Compound	Symmetry	Method	Average volume per atom [Å³ per atom]	measured
GeS	P21/m	r²SCAN+rVV10	20.8	GeS (Pnma): volume = 20.48 Å³/atom (diffraction)